First-principles data

## tetragonal ordered InP₀.₅As₀.₅ in P-4m2
PBE results
volume: 28.0 A^3/atom

## cubic BaCaFeNbO₆ in F-43m
MACE-MPA-0 (machine-learned potential) results
volume: 13.2 A^3/atom

## monoclinic ordered GeS₀.₁₂₅Se₀.₈₇₅ in Pm, biaxially strained by -1.5% in the (001) plane
rev-vdW-DF2 results
volume: 22.6 A^3/atom

## trigonal ordered Cd₀.₅Zn₀.₅Se₀.₅Te₀.₅ in P3m1
PET-MAD-S 1.6 (machine-learned potential) results
volume: 28.7 A^3/atom

## CaZrPd6B in P4mm
PET-OMat-S (machine-learned potential) results
volume: 16.1 A^3/atom

## tetragonal Y₂PdInSi₄ in P4/mmm
PET-OMAD-S (machine-learned potential) results
volume: 18.2 A^3/atom

## monoclinic ScSb₃Se₂Te₄ in Pm
PBE+D3(BJ) results
volume: 29.2 A^3/atom

## Au2V3S6Te in P-62m
r2SCAN results
volume: 17.4 A^3/atom

## orthorhombic ordered ZnS₀.₂Se₀.₄Te₀.₄ in Imm2, -0.8% [100] uniaxial strain
r2SCAN results
volume: 24.2 A^3/atom

## tetragonal MnFeNi₂ in P4/mmm, biaxially strained by -1% in the (001) plane
PBEsol results
volume: 10.7 A^3/atom

## triclinic TaSbO₅ in P1, P1 ordering, 33% unlike pairs
PBEsol results
volume: 13.8 A^3/atom

## cubic trizinc diantimonide in Pn-3m
PBEsol results
volume: 24.4 A^3/atom

## hexagonal GaBSb₂ in P-6m2
rVV10 results
volume: 28.7 A^3/atom

## orthorhombic TiFe₃Co₂ in Cmmm
PET-OMat-S (machine-learned potential) results
volume: 12.0 A^3/atom

## L12 ScGa3 in Pm-3m
LDA results
volume: 16.1 A^3/atom
expt.: volume = 17.17 Å³/atom (diffraction)

## SnSiGe2 in Fmm2, +1% biaxial strain in the (001) plane
optB88-vdW results
volume: 28.1 A^3/atom

## zinc-blende CdS in F-43m, +2% uniaxial strain along [001]
PBE+D3(BJ) results
volume: 25.1 A^3/atom
expt.: unstrained CdS (F-43m): volume = 24.81 Å³/atom (diffraction)

## orthorhombic WMo₂ReS₈ in Imm2
PBE+D3(BJ) results
volume: 17.2 A^3/atom

## monoclinic ordered Ge₁.₅Si₁.₅N₄ in Pm
MACE-MPA-0 (machine-learned potential) results
volume: 11.6 A^3/atom

## bcc elemental iron
PBEsol results
volume: 10.9 A^3/atom
expt.: volume = 11.78 Å³/atom (298 K, diffraction)

## rhombohedral sodium chromium oxide in R-3m
MACE-MPA-0 (machine-learned potential) results
volume: 12.8 A^3/atom

## orthorhombic RuIrO₄ in Cmmm, biaxially strained by -1.5% in the (100) plane
MACE-MPA-0 (machine-learned potential) results
volume: 10.8 A^3/atom

## CsSnI2Br in P4/mmm, +2.4% biaxial strain in the (001) plane
LDA results
volume: 43.4 A^3/atom

## orthorhombic Mg₃FeB₈ in Cmmm, biaxially strained by +1% in the (001) plane
r2SCAN results
remark: doubtful
volume: 9.2 A^3/atom